Calculated properties

Compound & Space group & Case & lab value & Theory & Result \\
\hline
cubic BN & Fm$\bar{3}$m & - & BN (phase not stated): band gap 5.9 eV (298 K) & GGA-PBEsol & calculated band gap E$_g$ 1.28 eV \\
tetragonal Ru$_2$IrNi$_2$Al$_5$ & P4mm & - & - & MACE-MPA-0 (machine-learned potential) & lowest optical phonon frequency at Γ (imaginary shown as negative) 71.61 cm^-1 \\
Nb1 S1 Te3 W1 & - & sheet, at the lattice parameters of NbWSe₃S & - & GGA-PBEsol & density of states within about 0.2 eV of the Fermi energy 0.964 states/eV per atom \\
tetragonal Bi$_2$O$_2$Se & I4/mmm & biaxial ε$_∥$ = +0.8%, (110) plane & unstrained Bi2O2Se (tetragonal layered, I4/mmm): a = 3.88, c = 12.16 Å & GGA-PBEsol & unit cell dimension a 3.884 angstrom; c-axis lattice parameter 12.25 angstrom; mass density 9.508 g/cm^3; mean nearest-neighbor separation 2.510 angstrom; shortest Se–X distance (X in the first shell) 3.264 angstrom; longest Se bond length in the first coordination shell 3.884 angstrom \\